Computed values

compound; symmetry; system; observed; method; mean atomic volume [Å³/atom]
scandium aluminum arsenide (ScAl4As5); I-4, No. 82; -; -; r²SCAN+SOC; 24
KAlSiO4; I-4, No. 82; +2.4% biaxial strain parallel to (110); unstrained KAlSiO4 (P63): volume = 14.35 Å³/atom (diffraction); DFT (PBEsol); 16
Hf2Nb2CN3; P4mm, No. 99; -; -; DFT (PBEsol); 11
barium iron rhodium phosphide (BaFeRhP2); I-4m2, No. 119; -; -; rVV10; 19
chalcopyrite AgTlSe2; I-42d; -; AgTlSe2 (P-31m): volume = 28.01 Å³/atom (diffraction); DFT (r2SCAN); 29
intermetallic Ta5Pt2; I4/mmm, No. 139; -; -; DFT (PBEsol); 17
ZnGe4O9; C2, No. 5; -; -; hybrid DFT (HSE06); 12
SrMgC2O6; R-3; +2% biaxial strain in the (0001) plane; -; DFT (PBEsol); 12